Calculated properties

We ran r2SCAN+rVV10 on Pt2S2ClF3 in P1 (remark: without LO-TO splitting) and found that its highest zone-center phonon is 671 cm-1.
We ran DFT (PBEsol) on Sc2Ga2InN5 in #71 and found that its elastic Debye temperature is 660.5 K.
When HfSeH2 in #107 is calculated with PBEsol on HSE06 bands + spin-orbit coupling, the electron mobility at 300 K (mean over directions) is 194.0 cm²/(V s), the electron mobility at 300 K (in the basal plane) is 171.0 cm²/(V s), the electron mobility at 300 K (along c) is 240.1 cm²/(V s), the hole mobility at 300 K (mean over directions) is 304.1 cm²/(V s), the hole mobility at 300 K (in the basal plane) is 184.1 cm²/(V s) and the hole mobility at 300 K (along c) is 544.0 cm²/(V s).
We ran DFT (PBEsol) on C15 LaCo2 in #227 (remark: without LO-TO splitting) and found that its highest zone-center phonon is 222 cm-1.
When Ba4Zr3PbO12 in #229 ([111] axis strained uniaxially by +1.6%) is calculated with r2SCANh, the computed band gap is 3.67 eV.
When pirquitasite (Ag2ZnSnS4) in #82 (under 2 GPa) is calculated with PET-OMAD-S (machine-learned potential) (remark: without LO-TO splitting), the highest zone-center phonon is 345 cm-1.
We ran r2SCAN+rVV10 on Ba2SrMgS4 in #65 (remark: doubtful: it includes the strain energy of another functional's geometry) and found that its formation energy is -2.11 eV/atom.
When B4AsN3 in #215 is calculated with PBEsol+D3(BJ), the energy of mixing from BN and BAs in the F-43m structure is 669.7 meV/atom.
We ran PET-OMat-S (machine-learned potential) on Zn3Sn in #166 and found that its bulk modulus is 52 GPa.
When PtAuCuIn in #22 is calculated with DFT (PBEsol), the lattice constant a is 5.629 Å, the lattice constant b is 5.631 Å, the lattice constant c is 7.953 Å, the density is 15.03 g/cm³, the mean distance to the nearest neighbour is 2.813 Å and the mean distance from Pt to its 12 nearest neighbours is 2.814 Å.
We ran MS2 on MnOsAl in #129 ([100] axis strained uniaxially by +1%) and found that its density of states within about 0.2 eV of the Fermi level is 0.753 states/eV per atom.
When NaCa2SbO in P4/mmm is calculated with DFT (PBEsol), the formation energy is -1.68 eV/atom.
When Ga2SeTe2 in R-3m (on the lattice of Sb2SeTe2) is calculated with rVV10, the density of states within about 0.2 eV of the Fermi level is 0.621 states/eV per atom.
We ran PET-OMat-S (machine-learned potential) on Cu3AsSe3S in R3m and found that its volume is 21.2 Å³/atom.
When Ti3Ru in Immm (-2% biaxial strain in the (001) plane) is calculated with PET-MAD-S 1.6 (machine-learned potential), the lowest optical phonon at the zone centre (negative if imaginary) is 172.3 cm⁻¹.
We ran HSE12s on WSi3C4 in #38 ((001)-plane biaxial strain: -3%) and found that its density of states within about 0.2 eV of the Fermi level is 0.129 states/eV per atom, its energy relative to the unstrained cell is 25.83 meV/atom and its mean in-plane stress, positive in tension is -13.04 GPa.
We ran optB88-vdW on CN in Pnnm (-4.5% biaxial strain in the (010) plane) (remark: without LO-TO splitting) and found that its highest zone-center phonon is 1446 cm-1. Experimentally, unstrained CN (Pbca) has a highest zone-centre phonon of 2340 cm⁻¹ (20 K, Raman spectroscopy).
We ran r2SCAN meta-GGA on CaInVF6 in #149 (-2.25% [0001] uniaxial strain, lateral dimensions fixed) and found that its magnetic moment is 0.22 μB/atom.
We ran SevenNet-0 (machine-learned potential) on GeBiF5 in #15 (remark: without LO-TO splitting) and found that its highest zone-center phonon is 506 cm-1.
When Ta2Pt in I4/mcm is calculated with EAM (force field), the volume is 17.8 Å³/atom.
When Ti2NiPd in P4mm is calculated with v2-sregTM, the density of states within about 0.2 eV of the Fermi level is 1.129 states/eV per atom and the mean Fermi velocity is 2.121 10⁵ m/s.
We ran HSE06 hybrid DFT on Sc3Sb2S in #164 and found that its density of states within about 0.2 eV of the Fermi level is 0.273 states/eV per atom.
We ran r2SCAN+D3(BJ) on 2H-WS2 in P63/mmc (+0.75% uniaxial strain along [11-20]) and found that its volume is 18.1 Å³/atom. Experiment gives unstrained WS2 (P63/mmc) a volume of 17.68 Å³/atom (diffraction).
When ZnAl2S4 in #166 is calculated with DD-r2SCANH, the computed band gap is 3.07 eV. Experiment gives ZnAl2S4 (spinel, Fd-3m) a band gap of 3.42 eV.
When PbTi2SnO6 in #38 (+3.6% biaxial (001) strain at constant perpendicular cell length) is calculated with DFT-LDA (remark: doubtful: it relaxed to a cell whose proportions differ from the given one's by over 8%), the energy relative to the unstrained cell is 32.83 meV/atom and the mean in-plane stress, positive in tension is 10.82 GPa.
We ran rVV10 on CaBi2O4 in #166 and found that its volume is 18.9 Å³/atom.
When rock salt PbTe is calculated with r2SCAN meta-GGA (remark: doubtful), the mean electronic relative permittivity is 22.75 and the long-wavelength refractive index (mean over directions) is 4.769. In the lab, it shows an electronic permittivity of 32.8 and a refractive index of 5.63 (high-frequency optical limit).
When Z-phase TaCrN in #129 is calculated with HSE06 hybrid DFT, the formation energy is -0.55 eV/atom.
When MgIr2Sn2 in #164 ((11-20)-plane biaxial strain: -1.5%) is calculated with HSE06 hybrid DFT (remark: without LO-TO splitting), the highest zone-center phonon is 321 cm-1.
When FePd3 in #139 is calculated with EAM (force field) (remark: without LO-TO splitting), the highest zone-center phonon is 229 cm-1.
We ran r2SCAN meta-GGA on Sn5GeSi4C2 in #8 ((001)-plane biaxial strain: -2%) and found that its lattice constant a is 6.734 Å, its lattice constant b is 11.53 Å, its lattice constant c is 6.912 Å, its density is 5.261 g/cm³, its mean distance to the nearest neighbour is 2.154 Å and its shortest distance from Ge to its first shell of neighbours is 2.107 Å.
We ran WC on Zr6ZnP2 in P-62m and found that its density of states within about 0.2 eV of the Fermi level is 0.861 states/eV per atom.